Calculated properties

| crystal | space group | case | method | remark | result | lab value |
|---|---|---|---|---|---|---|
| Al<sub>2</sub>BiScO<sub>6</sub> | R3 | - | r²SCAN+rVV10 | - | hole mass (harmonic mean over directions) 1.506 m_e | - |
| ordered Mo<sub>0.75</sub>W<sub>0.25</sub>S<sub>2</sub> | Imm2 | +1.5% [100] uniaxial strain | DFT-r2SCAN | - | hole mass (harmonic mean over directions) 0.643 m_e | - |
| ZnSnS<sub>2</sub> | Pm | - | rev-vdW-DF2 | - | lattice constant b 3.903 Å; lattice constant c 5.993 Å; density 4.157 g/cm³; mean distance to the nearest neighbour 2.382 Å; β of the conventional cell 102.5 °; shortest distance from S to its first shell of neighbours 2.287 Å | - |
| HgPbSe<sub>2</sub> | P3m1 | - | rVV10 | doubtful: the gap is so narrow that the bands may be inverted | hole mass (harmonic mean over directions) 0.525 m_e | - |
| ZnCd<sub>2</sub>Se<sub>3</sub> | I-4m2 | - | Stillinger-Weber (force field) | - | bulk modulus 57 GPa | - |
| ordered OsGe<sub>0.25</sub>Si<sub>0.75</sub> | R3 | (11-20)-plane biaxial strain: +1.5% | mBJ | doubtful | hole mass (harmonic mean over directions) 0.845 m_e | - |
| NiLiO<sub>6</sub>Br | P312 | - | GW (G0W0@PBE) | - | calculated smallest direct gap 2.250 eV | - |
| eta-Sn<sub>4</sub>Au | Ccce | - | MACE-MPA-0 (machine-learned potential) | - | volume 26.2 Å³ per atom | Sn4Au (Aea2): volume = 24.84 Å³/atom (diffraction) |
| Si3As4 | P63/m | - | DFT-PBE | - | volume 25.6 Å³ per atom | - |
| molybdenum ditelluride | - | 2D sheet, uniaxial Δa/a<sub>0</sub> = +4.8%, with a the shortest lattice vector | DFT-r2SCAN | without LO-TO splitting | highest zone-center phonon frequency 289 cm⁻¹ | - |
| ordered InGa<sub>0.5</sub>Al<sub>0.5</sub>S<sub>3</sub> | R3 | - | PBE+D3(BJ) | - | formation energy -0.83 eV per atom | - |
| K<sub>5</sub>PS<sub>4</sub>Cl<sub>2</sub> | Amm2 | - | DFT-PBEsol | - | hole mass (harmonic mean over directions) 2.614 m_e | - |